Within r²SCAN, KYbP2O7 (P21/c) is found to have an unsigned on-site spin magnetic moment (Yb, w/ SOC) of 0.87 μB and a net spin magnetisation including spin-orbit coupling of 0.92 μB per formula unit.
PdRhO2 (R-3m) was studied in r²SCAN, where its EFG tensor eigenvalue V$_{zz}$ for Rh equals 1.89 ×10²¹ V/m², its asymmetry parameter of the electric field gradient at Rh equals 0.00, its EFG tensor eigenvalue V$_{zz}$ for O equals 2.20 ×10²¹ V/m², its asymmetry parameter of the electric field gradient at O equals 0.00, its size of the O NMR quadrupolar coupling C$_{Q}$ equals 1.36 MHz and its highest nuclear quadrupole resonance frequency of oxygen equals 0.409 MHz.
ScW$_{5}$Mo$_{6}$ (Immm) was studied in r²SCAN, where its ⟨V$_{Bader}$⟩(Sc) equals 9.6 Å^3, its ⟨V$_{Bader}$⟩(W) equals 17.2 Å^3 and its ⟨V$_{Bader}$⟩(Mo) equals 16.0 Å^3.
Within r²SCAN, Ca$_{2}$AgSi (Fm$\bar{3}$m) is found to have an average volume per atom of 23.6 A^3/atom.
Within r²SCAN, Tb$_{3}$Ga$_{5}$O$_{12}$ garnet is found to have a ⟨V$_{Bader}$⟩(Tb) of 13.2 Å^3, a ⟨V$_{Bader}$⟩(Ga) of 8.1 Å^3 and a ⟨V$_{Bader}$⟩(O) of 12.7 Å^3.
Within r2SCAN+rVV10 shifted to the HSE06 gap, NaLiGa2Cl8 (I-4m2) is found to have a refractive index for 589 nm light polarised normal to the c axis of 1.68 and a refractive index n in the crystallographic c direction at λ = 589 nm of 1.74.
Ca$_{2}$MnPt$_{4}$Ga$_{3}$ (P$\bar{4}$m2) was studied in r²SCAN, where its minimum Pt–Ga interatomic distance equals 2.48 angstrom, its minimum Mn–Pt interatomic distance equals 2.57 angstrom and its minimum Ca–Pt interatomic distance equals 3.17 angstrom.
Within r²SCAN, AgZnPS$_{4}$ (Pna2$_{1}$) is found to have an elastic constant C$_{11}$ of 65.3 GPa, an elastic constant C$_{12}$ of 31.0 GPa, an elastic constant C$_{13}$ of 20.0 GPa, an elastic constant C$_{22}$ of 69.6 GPa, an elastic constant C$_{23}$ of 25.6 GPa and an elastic constant C$_{33}$ of 85.6 GPa.
NpSiH (Cmcm) was studied in r²SCAN, where its formation energy per atom equals -0.67 eV atom⁻¹.
C20H15NS (P21) was studied in r2SCAN+rVV10 shifted to the HSE06 gap, where its lowest photon energy with direct absorption coefficient α$_{dir}$ ≥ 1 μm⁻¹ equals 3.41 eV, its calculated energy difference ΔE (absorption onset minus band gap) equals 0.06 eV, its lowest photon energy with direct absorption coefficient α$_{dir}$ ≥ 10 μm⁻¹ equals 3.41 eV, its direct absorption coefficient at 589 nm equals 0.00 per μm and its ideal PCE at 0.5 μm absorber thickness (direct transitions only) equals 1.6 %.
Within r2SCAN+rVV10, NbVCTe$_{2}$ (P3m1) is found to have a spectral reflectance R(λ) at 450 nm of 50 %, a spectral reflectance R(λ) at 550 nm of 45 %, a spectral reflectance R(λ) at 633 nm of 45 % and a spectral reflectance R(λ) at 650 nm of 45 %.
In experiments on Cs2Mo5O16 (C2/c), the volume is 15.62 Å³/atom (diffraction). Cs$_{2}$Mo$_{5}$O$_{16}$ (C2/c) was studied in r²SCAN, where its average volume per atom equals 15.9 A^3/atom.
Ba2ZnV2O8 (P21/c) was studied in r²SCAN, where its elastic constant C$_{46}$ equals -0.6 GPa.
Within r²SCAN, ordered Ba$_{2.5}$Sr$_{0.5}$Pd$_{2}$ (C2/m) is found to have a log-log slope of magnetic moment versus volume of -0.26 and an inverse volume compressibility of 18.6 GPa.
Within r²SCAN, Pd$_{3}$ScS$_{4}$ (Pm$\bar{3}$n) is found to have a palladium 4d density of states at the Fermi energy per eV per palladium atom of 0.52, a scandium 3d density of states at the Fermi energy per eV per scandium atom of 0.36 and a sulfur 3p density of states at the Fermi energy per eV per sulfur atom of 0.32.
LaVF$_{5}$ (C2/c) was studied in r2SCAN+U shifted to the HSE06 gap, where its lowest photon energy with direct absorption coefficient α$_{dir}$ ≥ 1 μm⁻¹ equals 3.58 eV, its calculated energy difference ΔE (absorption onset minus band gap) equals 0.20 eV, its lowest photon energy with direct absorption coefficient α$_{dir}$ ≥ 10 μm⁻¹ equals 3.91 eV, its direct absorption coefficient at 589 nm equals 0.00 per μm and its ideal PCE at 0.5 μm absorber thickness (direct transitions only) equals 1.1 %.
Sc$_{2}$Se$_{3}$ (R$\bar{3}$c) was studied in r²SCAN, where its minimum Sc–Se interatomic distance equals 2.68 angstrom.
Within r2SCAN+rVV10, GeP (Cmc21) is found to have an electron occupation of the 4s subshell per germanium atom of 1.3, an occupied Ge 4s band center relative to the valence band maximum of -9.49 eV, an electron occupation of the 4p subshell per germanium atom of 2.5, an electron occupation of the 3p subshell per phosphorus atom of 3.5 and an occupied P 3p band center relative to the valence band maximum of -3.29 eV.
Within r2SCAN shifted to the HSE06 gap, SrZrF$_{6}$ (Fm$\bar{3}$m) is found to have a long-wavelength limit of the optical refractive index n$_{∞}$ of 1.36, an electronic part of the relative permittivity (ε$_{el}$) of 1.84, a refractive index at 589 nm of 1.36, an Abbe number V$_{d}$ of 82, a lowest photon energy with direct absorption coefficient α$_{dir}$ ≥ 1 μm⁻¹ of 9.51 eV and a calculated energy difference ΔE (absorption onset minus band gap) of 0.17 eV.
Within r2SCAN+rVV10, Ba$_{3}$Pd$_{2}$Sb$_{3}$ (Cmcm) is found to have an electron occupation of the 5p subshell per barium atom of 6.0, a Ba 5p-band center vs. E$_{F}$ (occupied states) of -13.64 eV, an electron occupation of the 4d subshell per palladium atom of 9.4, a Pd 4d-band center vs. E$_{F}$ (occupied states) of -2.82 eV, an electron occupation of the 5s subshell per antimony atom of 1.7 and a Sb 5s-band center vs. E$_{F}$ (occupied states) of -9.04 eV.
Within r²SCAN, MgTi$_{4}$S$_{8}$ (R$\bar{3}$m) is found to have a magnetic moment per atom of 0.11 μ_B/atom.
Sr$_{2}$Si$_{2}$Se$_{5}$ (P2$_{1}$/c) was studied in HSE, where its calculated electronic band gap equals 2.85 eV.
Within r2SCAN shifted to the HSE06 gap, pyrochlore La$_{2}$Hf$_{2}$O$_{7}$ (Fd$\bar{3}$m) is found to have a long-wavelength limit of the optical refractive index n$_{∞}$ of 2.00, an electronic part of the relative permittivity (ε$_{el}$) of 4.00, a refractive index at 589 nm of 2.03, an Abbe number V$_{d}$ of 46, a lowest photon energy with direct absorption coefficient α$_{dir}$ ≥ 1 μm⁻¹ of 6.15 eV and a calculated energy difference ΔE (absorption onset minus band gap) of 0.17 eV.
Within r²SCAN, CaZr$_{2}$N$_{3}$ (Immm) is found to have a Fermi-level density of states of 0.47 per eV per atom.